Simulation summary

Q: What does GW (G0W0@HSE06) give for ScInN2 (Cmmm, orthorhombic)?
A: The calculated min. direct gap is 2.593 eV.

Q: What does LDA give for CuCdInS3 (Cm, monoclinic)?
A: The calculated min. direct gap is 0.182 eV.

Q: What does PBEsol give for B7NSb6 (R3, rhombohedral)?
A: The ε(0) is 13.8.

Task: estimate the PET-MAD-S 1.6 (machine-learned potential) result for SrPt2Zn3 (P6/mmm, hexagonal) (under +1.12% shear between [11-20] and [1-100]).
Answer: lowest zone-center optical phonon frequency (negative if imaginary) 87.43 cm-1

Task: estimate the PBEsol result for AlTiPt6 (P4/mmm) (on the lattice of MgTiPt6).
Answer: electron-phonon resistivity at 300 K 29.0 uOhm cm

Q: What does r²SCAN give for Mg4CuAl (I422, tetragonal)?
A: The electronic density of states near the Fermi level (within about 0.4 eV) is 0.350 states/eV per atom and the frequency of the highest optical mode at Γ in the computed cell is 322.3 cm-1.

Task: estimate the HSE06 result for CsRbGeBrCl3 (Imm2, orthorhombic).
Answer: average volume per atom 35.3 Å³ per atom

Q: What does HSE06 give for SrMgTiPt2 (I-4m2, tetragonal)?
A: The calculated electronic band gap is 0.00 eV.

Task: estimate the LDA result for Ge5S2Te3 (Cm, monoclinic).
Answer: Voigt–Reuss–Hill shear modulus 30.11 GPa, Young's modulus (Voigt–Reuss–Hill average) 74.59 GPa, ν_H 0.239, longitudinal sound velocity v_l (polycrystalline) 3.888 km/s and polycrystalline transverse sound velocity 2.278 km/s

Task: estimate the PET-OMat-S (machine-learned potential) result for TiSn3S7Se (R3m, rhombohedral).
Answer: bulk modulus B 37 GPa

In the lab, unstrained Sn (I41/amd) shows a volume of 27.06 Å³/atom (298 K, diffraction).
Task: estimate the PBEsol result for hexagonal diamond tin (-1.5% (0001) biaxial strain).
Answer: average volume per atom 33.9 Å³ per atom

Task: estimate the optB88-vdW result for Sc2PO (R-3m).
Answer: formation energy per atom -2.29 eV atom⁻¹

Task: estimate the PET-MAD-S 1.6 (machine-learned potential) result for In5GaP5Bi (Pmm2, orthorhombic).
Answer: formation energy per atom -0.30 eV atom⁻¹

Task: estimate the r²SCAN result for ScHfGe4 (Pm, monoclinic).
Answer: average volume per atom 18.1 Å³ per atom

As measured, unstrained MnN (theta-MnN, tetragonally distorted NaCl type, I4/mmm) has an ordered moment of 3.3 μB (for Mn, 300 K, neutron powder diffraction).
Q: What does AM05 give for theta-manganese mononitride (I4/mmm, tetragonal) (uniaxial strain ∥ [110]: +1.5%)?
A: The electronic density of states near the Fermi level (within about 0.4 eV) is 0.448 states/eV per atom and the maximum local spin moment is 3.159 μ_B.

Task: estimate the r²SCAN result for CoCuAl2 (Pmc21, orthorhombic).
Answer: lattice parameter a 4.027 Å, unit cell dimension b 5.028 Å, c-axis lattice parameter 4.869 Å, density 5.944 g cm⁻³ and avg. NN distance r_NN 2.446 Å